PBEsol run on Li6CoAs2 in P-62m finished: magnetic moment = 0.06 μB per atom
PBE run on LaMnSi2 in Cmcm, -1% biaxial strain in the (010) plane finished: magnetic moment = 0.48 μB per atom; vs observed: unstrained LaMnSi2 (Cmcm): saturation moment per atom = 0.45 μB (powder, 4.2 K, magnetisation extrapolated to infinite field)
r2SCAN run on NaLiCrO3 in P1 finished: magnetic moment = 0.33 μB per atom
PBEsol run on trigonal Ni6Fe3GeSi2 in P-3m1 finished: magnetic moment = 0.78 μB per atom
r2SCAN+rVV10 run on V2Mo2SSe7 in P3m1, on the lattice of Nb2Mo2SSe7 finished: magnetic moment = 0.17 μB per atom
PBEsol run on cubic Ir3Cr in Pm-3m finished: magnetic moment = 0.28 μB per atom
LDA run on hexagonal VNbS4 in P-6m2 finished: magnetic moment = 0.11 μB per atom
PBE run on monoclinic Cr2F5 in C2/c, spins ferromagnetic finished: magnetic moment = 1.00 μB per atom